Fr$_2$Rb$_4$I$_5$Br (C2/m) was studied in PBEsol, where its bulk modulus B$_0$ equals 11 GPa.
Within PBEsol, Cs2P2SO5 (Imm2) (+2% biaxial strain in the (001) plane, other dimensions held) (remark: without LO-TO splitting) is found to have a highest Γ-point phonon frequency of 1221 cm-1.
Ti3AlC (Pm-3m) was studied in OFR2, where its cell volume per atom equals 14 Å³/atom.
In$_5$GaSe$_3$S$_3$ (P3m1) (+2.25% biaxial strain in the (0001) plane) was studied in rVV10, where its lowest zone-center optical phonon frequency (negative if imaginary) equals 17.40 cm-1.
InGa$_3$PSb$_3$ (P3m1) was studied in r²SCAN+rVV10, where its heat of formation equals -0.2 eV/atom.
Within LDA, CdGaAsS (R3m) is found to have a cell volume per atom of 23 Å³/atom.
Within r²SCAN+D3(BJ)-ATM, Cu2InGaS4 (I-4) is found to have a cell volume per atom of 20 Å³/atom.
NbWS$_4$ (P2/m) was studied in PBEsol+DMFT, where its long-time d-shell moment in the paramagnet (maximum over sites) equals 0.084 μB, its largest instantaneous d-electron local moment equals 1.677 μB and its quasiparticle mass renormalization equals 1.045.
Within PBEsol, K4H3F (I4/mmm) (at 3 GPa) is found to have a lowest zone-center optical phonon frequency (negative if imaginary) of 83.80 cm-1, a mean high-frequency relative permittivity of 2.697, an isotropically averaged refractive index n(λ → ∞) of 1.642 and a birefringence (n$_e$ − n$_o$) of -0.006.
Within rVV10, HfWS$_2$Te$_2$ (P$\bar{6}$m2) (remark: without LO-TO splitting) is found to have a highest Γ-point phonon frequency of 357 cm-1.
Within PBEsol, Ga$_2$Al$_2$PAs$_3$ (P3m1) is found to have a heat of formation of -0.4 eV/atom.
zinc germanium nitride (R$\bar{3}$m) was studied in HSE06, where its effective mass of electrons equals 0.33 m_0.
Within EAM (force field), MgTi5Al2 (Cmmm) is found to have a cell volume per atom of 18 Å³/atom.
Experiment gives Pt3Ag (Pm-3m) a volume of 14.83 Å³/atom (diffraction). L12 Pt$_3$Ag (Pm$\bar{3}$m) was studied in r2SCAN, where its cell volume per atom equals 16 Å³/atom.
Hf$_2$NbBi (P4/mmm) was studied in PBEsol, where its θ$_D$ from elastic constants equals 267.1 K.
YZn$_2$Si (Amm2) was studied in r2SCAN, where its calculated energy gap equals 0.0 eV.
FrCoF$_6$ (R$\bar{3}$) was studied in r2SCAN, where its volumetric mass density equals 4.846 g/cc, its mean distance to the closest neighbouring atom equals 1.925 Å and its mean distance between the cobalt site and the 6 closest atoms equals 1.750 Å.
Within r2SCAN, Lu4Te3SeS3 (C2) is found to have a heat of formation of -1.8 eV/atom.
Within HSE12, Hf$_3$PbO$_8$ (Immm) (-2% biaxial strain in the (001) plane) is found to have a calculated energy gap of 3.8 eV.
Nb4AuZnC2 (P-6m2) was studied in TPSS, where its mean density of states in a window of roughly ±0.2 eV centred on E$_F$ equals 0.527 states/eV per atom.
Within optB88-vdW, MoAu$_2$Ag (P4/mmm) is found to have a mean density of states in a window of roughly ±0.2 eV centred on E$_F$ of 0.598 states/eV per atom and an average v$_F$ of 4.994 10⁵ m/s.
Within r2SCAN, Ta$_3$Nb$_2$Bi (Cmmm) is found to have a mean interatomic distance between tantalum and its 8 nearest neighbouring atoms of 2.917 Å.
Within HSE06, NaLa$_2$InTe$_4$ (P2/m) (remark: without LO-TO splitting) is found to have a highest Γ-point phonon frequency of 148 cm-1.
Within BEEF-vdW, ZrSe$_2$Br$_2$ (C2/m) is found to have a heat of formation of -1.2 eV/atom.
Within r2SCAN, PdPt$_5$ (C2/m) (remark: without LO-TO splitting) is found to have a highest Γ-point phonon frequency of 203 cm-1.
LuCoZn (Imma) was studied in PBEsol+SOC, where its mean density of states in a window of roughly ±0.2 eV centred on E$_F$ equals 0.651 states/eV per atom.
InGa2Zn (P4/mmm) was studied in WC, where its calculated energy gap equals 0.0 eV.
Ga$_5$N$_2$P$_2$Sb (R3m) was studied in r2SCAN (remark: doubtful), where its mean density of states in a window of roughly ±0.2 eV centred on E$_F$ equals 0.160 states/eV per atom.
Within r2SCAN, BaSrCa$_2$O$_4$ (Cmmm) is found to have a calculated energy gap of 3.1 eV.
nitrous oxide (Pnma) was studied in HSE06+D3(BJ), where its calculated energy gap equals 7.8 eV.
Within LDA, CsKWO2F4 (Cm) (remark: doubtful) is found to have an effective mass of electrons of 5.55 m_0.
TiMoN$_2$ (Pmmn) was studied in LDA, where its mean density of states in a window of roughly ±0.2 eV centred on E$_F$ equals 0.216 states/eV per atom.